crystal, space group, theory, remark, result, experiment
orthorhombic MgFeO2, #51, r2SCAN+U, -, largest local moment 3.37 μB; saturation magnetisation μ_0M_s 0.00 T; energy gain of the FM state over the most stable alternative spin configuration -80 meV per magnetic atom, -
monoclinic CoTeSe, #14, r2SCAN meta-GGA, -, largest local moment 1.16 μB; saturation magnetisation μ_0M_s 0.20 T; Fermi-level spin polarization magnitude 100 %; energy gain of the FM state over the most stable alternative spin configuration 74 meV per magnetic atom, -
monoclinic In2TiO2, #12, r2SCAN meta-GGA, the magnetic order is undecided, largest local moment 0.35 μB; saturation magnetisation μ_0M_s 0.06 T; Fermi-level spin polarization magnitude 66 %, -
monoclinic NpV2O6, #12, HSE06 hybrid DFT, -, largest local moment 2.64 μB; saturation magnetisation μ_0M_s 0.00 T; energy gain of the FM state over the most stable alternative spin configuration -2 meV per magnetic atom, -
cubic Fe2Co3NiAl2, #224, r2SCAN meta-GGA, -, largest local moment 3.08 μB; saturation magnetisation μ_0M_s 1.37 T; Fermi-level spin polarization magnitude 11 %; energy gain of the FM state over the most stable alternative spin configuration 139.4 meV per magnetic atom, -
rhombohedral NiHf8Si4Te8, #166, r2SCAN meta-GGA, -, largest local moment 1.00 μB; saturation magnetisation μ_0M_s 0.00 T; Fermi-level spin polarization magnitude 0.00 %; energy gain of the FM state over the most stable alternative spin configuration -22 meV per magnetic atom, -
trigonal NiSbAsO6, #149, HSE06 hybrid DFT, -, largest local moment 1.77 μB; saturation magnetisation μ_0M_s 0.00 T; energy gain of the FM state over the most stable alternative spin configuration -5 meV per magnetic atom, -
cubic Ca6Nb21C26, #225, r2SCAN meta-GGA, the magnetic order is undecided, largest local moment 0.03 μB; saturation magnetisation μ_0M_s 0.02 T; Fermi-level spin polarization magnitude 2 %, -
Pt7Te, I4/mmm, r2SCAN+rVV10, the magnetic order is undecided, largest local moment 0.37 μB; saturation magnetisation μ_0M_s 0.00 T; Fermi-level spin polarization magnitude 0.00 %; energy gain of the FM state over the most stable alternative spin configuration 0.0 meV per magnetic atom, -
tetragonal HoNi6Pt24Pb, #123, r2SCAN meta-GGA, 4f moments left out, largest local moment 1.22 μB; saturation magnetisation μ_0M_s 0.00 T; Fermi-level spin polarization magnitude 0.00 %; energy gain of the FM state over the most stable alternative spin configuration -38 meV per magnetic atom, -
tetragonal NiPt8, #139, r2SCAN meta-GGA, -, largest local moment 1.27 μB; saturation magnetisation μ_0M_s 0.25 T; Fermi-level spin polarization magnitude 13 %; energy gain of the FM state over the most stable alternative spin configuration 15 meV per magnetic atom, -
monoclinic Cs10Ag5MnTa4Te20, #15, r2SCAN+rVV10, -, largest local moment 3.12 μB; saturation magnetisation μ_0M_s 0.00 T; energy gain of the FM state over the most stable alternative spin configuration -7 meV per magnetic atom, -
Co2MnGe, Cmcm, r2SCAN meta-GGA, -, largest local moment 3.23 μB; saturation magnetisation μ_0M_s 1.27 T; Fermi-level spin polarization magnitude 60 %; energy gain of the FM state over the most stable alternative spin configuration 91 meV per magnetic atom, "Co2MnGe (Fm-3m): saturation magnetisation 1.307 T (bulk); Co2MnGe (Fm-3m): ordered moment 3.25 μB (for Mn, XMCD)"
Ti2O2N, R-3m, r2SCAN meta-GGA, the magnetic order is undecided, largest local moment 0.20 μB; saturation magnetisation μ_0M_s 0.14 T; Fermi-level spin polarization magnitude 1 %; energy gain of the FM state over the most stable alternative spin configuration 0.0 meV per magnetic atom, -
monoclinic Fe2(SeO3)2(SeO4), #15, r2SCAN+U, -, largest local moment 3.94 μB; saturation magnetisation μ_0M_s 0.00 T; energy gain of the FM state over the most stable alternative spin configuration -30 meV per magnetic atom, -
orthorhombic RbV16S4, #65, r2SCAN meta-GGA, the magnetic order is undecided, largest local moment 0.81 μB; saturation magnetisation μ_0M_s 0.02 T; Fermi-level spin polarization magnitude 19 %, -
orthorhombic KBa7Ni9Ru3Zn4GeAs15, #25, r2SCAN meta-GGA, -, largest local moment 0.28 μB; saturation magnetisation μ_0M_s 0.01 T; Fermi-level spin polarization magnitude 3 %; energy gain of the FM state over the most stable alternative spin configuration 6 meV per magnetic atom, -
L12 Ni3Pd, -, r2SCAN meta-GGA, -, largest local moment 0.88 μB; saturation magnetisation μ_0M_s 0.67 T; Fermi-level spin polarization magnitude 78 %; energy gain of the FM state over the most stable alternative spin configuration 88.7 meV per magnetic atom, "Ni0.75Pd0.25 (alloy, Fm-3m): saturation moment per atom 0.59 μB"
tetragonal TiFe5Al2, #123, r2SCAN meta-GGA, -, largest local moment 2.54 μB; saturation magnetisation μ_0M_s 1.14 T; Fermi-level spin polarization magnitude 47 %, -
Mn5Rh4Au4Si, Cmmm, r2SCAN meta-GGA, the magnetic order is undecided, largest local moment 4.06 μB; saturation magnetisation μ_0M_s 0.00 T; Fermi-level spin polarization magnitude 0.00 %; energy gain of the FM state over the most stable alternative spin configuration -62 meV per magnetic atom, -
monoclinic Gd3Si2O6Cl5, #12, r2SCAN meta-GGA, the magnetic order is undecided, largest local moment 6.89 μB; saturation magnetisation μ_0M_s 0.00 T; energy gain of the FM state over the most stable alternative spin configuration -1 meV per magnetic atom, -
monoclinic Sn3Ta7O20, #9, r2SCAN meta-GGA, the magnetic order is undecided, largest local moment 0.10 μB; saturation magnetisation μ_0M_s 0.03 T; Fermi-level spin polarization magnitude 49 %; energy gain of the FM state over the most stable alternative spin configuration 2.1 meV per magnetic atom, -
NiPt, I41/amd, r2SCAN meta-GGA, -, largest local moment 0.90 μB; saturation magnetisation μ_0M_s 0.56 T; Fermi-level spin polarization magnitude 68 %; energy gain of the FM state over the most stable alternative spin configuration 74 meV per magnetic atom, "Ni0.5Pt0.5 (alloy, Fm-3m): ordered moment 0.28 μB (for Ni, magnetic diffuse neutron scattering); NiPt (disordered, Fm-3m): saturation moment per atom 0.25 μB (disordered, vibrating sample magnetometer)"
NiInO3, R3, r2SCAN meta-GGA, the magnetic order is undecided, largest local moment 1.44 μB; saturation magnetisation μ_0M_s 0.22 T; energy gain of the FM state over the most stable alternative spin configuration 0.8 meV per magnetic atom, -